Compound; Space group; Method; Bulk modulus B [GPa]; observed
ReRu₂Rh₂Ir₃; Cmmm, no. 65; PBE; 323; -
TmNi3Be2; P6/mmm; PBE; 141; -
Pt₅B₄; Cmcm, no. 63; PBE; 188; -
KCrVO₆; P1̄, no. 2; r2SCAN+rVV10; 26; -
Sr3Pd5Zn4; C2/m; r²SCAN; 81; -
YIrGa; Pnma, no. 62; PBE; 123; -
LuAlB₄; Cmmm, no. 65; PBE; 182; -
Ni2MnSi; I4/mmm; r²SCAN; 188; -
ScF₃; Fd3̄m, no. 227; r²SCAN; 50; ScF3 (Pm-3m): bulk modulus = 61 GPa (290 K, neutron powder diffraction)
SrLu₂Se₄; Pnma, no. 62; r2SCAN+rVV10; 62; -
TlAuBr₃; C2/m, no. 12; r2SCAN+rVV10; 21; -
EuRuIrAs2; I-4m2; r²SCAN; 92; -
Zn₂AlSi₂N₅; P2₁, no. 4; PBE; 190; -
PbFCl-type EuBrF; P4/nmm, no. 129; r²SCAN; 45; -
hydrophilite (CaCl₂); -; r²SCAN; 24; -
CaIrIn; Pnma, no. 62; r²SCAN; 90; -